First-principles data

Within LDA, Pd2Cd3 in P-3m1, No. 164 is found to have a V/N of 18.4 Å^3/atom.
In experiments on Ru2Si3 (P-4c2), the volume is 13.47 Å³/atom (diffraction). Within LDA, Ru2Si3 in P-3m1, No. 164 is found to have a V/N of 13.8 Å^3/atom.
RuPtAgAl3 in Amm2 was studied in PET-MAD-S 1.6 (machine-learned potential), where its V/N equals 14.9 Å^3/atom.
CoBiTe in Pmn21, No. 31 was studied in r²SCAN+rVV10, where its V/N equals 22.0 Å^3/atom.
Within r²SCAN+rVV10, TiNiC in P-62m is found to have a V/N of 9.6 Å^3/atom.
Within HSE06, KSbF6 in Fm-3m, No. 225 is found to have a V/N of 23.6 Å^3/atom.
Within MACE-MPA-0 (machine-learned potential), Y2Sc2Se3S in Pm is found to have a V/N of 21.9 Å^3/atom.
NaIn2GaI4 in P2/m (-0.75% uniaxial strain along [001]) was studied in r²SCAN, where its V/N equals 38.6 Å^3/atom.
ZrAuCu in I4mm, No. 107 was studied in r²SCAN, where its V/N equals 17.1 Å^3/atom.
As measured, AlCl3 (C2/m) has a volume of 22.09 Å³/atom (diffraction). AlCl3 in R-3 was studied in vdW-DF2, where its V/N equals 23.4 Å^3/atom.
CaZn2AlSi in Imm2, No. 44 was studied in r²SCAN+rVV10, where its V/N equals 18.0 Å^3/atom.
Within PBEsol, NaMg4PAs2 in P4/mmm, No. 123 is found to have a V/N of 23.1 Å^3/atom.
SrPt2Ga3 in P6/mmm was studied in HSE06, where its V/N equals 18.8 Å^3/atom.
Within HSE06, Si3CGe2 in I-4m2, No. 119 (under uniaxial strain of -1.2% in the [110] direction) is found to have a V/N of 17.0 Å^3/atom.
Sn4GeSi3 in R3m was studied in SevenNet-l3i5 (machine-learned potential), where its V/N equals 27.9 Å^3/atom.
Within PBEsol, Zr2MgIn in I4/mmm is found to have a V/N of 21.1 Å^3/atom.